DFT results

Calculations on Td-tantalum iridium telluride with r2SCAN+D4 yield a formation energy from the elements of -0.43 eV per atom.
With r2SCAN+rVV10, we obtain for Cs<sub>3</sub>Te<sub>2</sub>S (space group P-62m) a formation energy from the elements of -1.08 eV per atom.
Calculations on AlB2-type ThNi<sub>2</sub> with r2SCAN meta-GGA yield a formation energy from the elements of -0.37 eV per atom.
With HSE06+D3, we obtain for Bi<sub>4</sub>SnS<sub>7</sub> (space group P-3m1) a formation energy from the elements of -0.39 eV per atom.
Calculations on Ca8Mo15O29(TeO3) (space group P1) with r2SCAN+U yield a formation energy from the elements of -2.28 eV per atom.
With r2SCAN meta-GGA, we obtain for orthorhombic cesium molybdate a formation energy from the elements of -2.29 eV per atom. When it is measured, the formation enthalpy is -1515 kJ/mol, or -2.243 eV/atom (powder, 298.15 K, solution calorimetry in CsOH solution).
Calculations on CrAsO4 (space group Pnma) with r2SCAN+rVV10 yield a formation energy from the elements of -1.82 eV per atom. In the lab, CrAsO4 (phase not stated) shows a formation enthalpy of -1062.1 kJ/mol (298.15 K).
With r2SCAN meta-GGA, we obtain for WBe<sub>3</sub> (space group R-3m) a formation energy from the elements of -0.22 eV per atom.
Calculations on Hf<sub>7</sub>RuPd<sub>16</sub>Sn<sub>8</sub> (space group Fm-3m) with r2SCAN meta-GGA yield a formation energy from the elements of -0.63 eV per atom.
With r2SCAN meta-GGA, we obtain for KLi<sub>2</sub>BN<sub>2</sub> (space group I4/mmm) a formation energy from the elements of -0.86 eV per atom.
With r2SCAN meta-GGA, we obtain for Hf<sub>4</sub>BN<sub>2</sub> (space group R-3m) a formation energy from the elements of -1.37 eV per atom.
With r2SCAN meta-GGA, we obtain for Cu15Al4Ge (space group P4/mmm) a formation energy from the elements of -0.14 eV per atom.
With r2SCAN+D4, we obtain for As<sub>3</sub>Se<sub>4</sub> (space group R-3m) a formation energy from the elements of 0.01 eV per atom.
With r2SCAN meta-GGA, we obtain for Sc<sub>2</sub>Ti<sub>2</sub>O<sub>7</sub> (space group Fd-3m) a formation energy from the elements of -3.50 eV per atom.
Calculations on TiMoS<sub>3</sub> (space group P2<sub>1</sub>/m) with r2SCAN meta-GGA yield a formation energy from the elements of -1.24 eV per atom.
Calculations on Ni<sub>9</sub>Ge<sub>4</sub>B<sub>2</sub> (space group I-42m) with r2SCAN meta-GGA yield a formation energy from the elements of -0.28 eV per atom.
Calculations on La<sub>3</sub>MnGaSe<sub>7</sub> (space group P6<sub>3</sub>) with r2SCAN+rVV10 yield a formation energy from the elements of -1.81 eV per atom.
Calculations on ZnGaSnBi3 (space group Imm2) with r2SCAN+rVV10 yield a formation energy from the elements of 0.08 eV per atom.
With r2SCAN meta-GGA, we obtain for Ga8Sn (space group I4/mmm) a formation energy from the elements of 0.17 eV per atom.
With r2SCAN meta-GGA, we obtain for InTe (space group P63/mmc) a formation energy from the elements of -0.48 eV per atom. Experimentally, InTe (I4/mcm) has a formation enthalpy of -17.2 kcal/mol (298 K).
With r2SCAN+rVV10, we obtain for Ag<sub>24</sub>OsP<sub>7</sub>Te<sub>32</sub> (space group P1) a formation energy from the elements of 0.05 eV per atom.
With r2SCAN+rVV10, we obtain for Ag<sub>2</sub>BeSnS<sub>4</sub> (space group I-4) a formation energy from the elements of -0.54 eV per atom.
Calculations on Ag<sub>2</sub>CuSbSe<sub>4</sub> (space group I-4) with r2SCAN+rVV10 yield a formation energy from the elements of -0.15 eV per atom.
Calculations on Al<sub>32</sub>Sb<sub>16</sub>P<sub>15</sub>N (space group I-4) with HSEsol yield a formation energy from the elements of -0.45 eV per atom.